Simulation summary

Q: What does hybrid DFT (HSE06) give for triclinic Cr<sub>2</sub>Se<sub>2</sub>S [P-1]?
A: The computed energy band gap is 0.7 eV.

Task: estimate the r2SCAN+rVV10 result for monoclinic hafnium tetrafluoride [P2<sub>1</sub>/c].
Answer: volume 12 Å³/atom
When HfF4 (C2/c) is measured, the volume is 11.89 Å³/atom (diffraction).

Task: estimate the r2SCAN+rVV10 result for tetragonal TiSn<sub>3</sub>O<sub>5</sub> [I4/mmm].
Answer: volume 17 Å³/atom

Task: estimate the DFT (r2SCAN) result for the (10-14) surface of Mn2Co4Si [R-3m].
Answer: work function Φ 4.0 eV